1. CuAsN2 (I-42d): DFT (LDA) density 6.393 g/cc, mean nearest-neighbour (NN) spacing 1.874 angstrom, lattice parameter along the a axis 4.513 angstrom, lattice parameter c 8.495 angstrom, mean As-site bond distance (CN = 4) 1.826 angstrom
2. L12 Rh3Hf, under biaxial strain of -3.6% in the (001) plane, other dimensions fixed: DFT (LDA) near-Fermi-level density of states (DOS, window half-width ≈ 0.2 eV) 0.836 states/eV per atom, Fermi-surface average of vF 4.591 10⁵ m/s
3. PtVCa (Pbcm): DFT (PBE) highest spin magnetic moment among all atomic sites 1.200 μ_B
4. ordered Mg0.5Cd0.25Zn0.25Te (Cm): DFT (PBE) volume 34 A^3/atom
5. NaZnHF2 (Pmmm): DFT (LDA) ΔHf -1.9 eV atom⁻¹
6. Al3PAs2 (P3m1): DFT (PBEsol) effective mass of electrons 0.31 m₀
7. WMo (Cmmm): DFT (LDA) (remark: doubtful: it includes the strain energy of another functional's geometry) E − E(Ama2) -100.1 meV per atom
8. TiO2(B) (C2/m), -0.75% uniaxial deformation along [010]: GFN1-xTB (tight binding) volume 11 A^3/atom; vs measured: unstrained TiO2 (P42/mnm): volume = 10.41 Å³/atom (diffraction)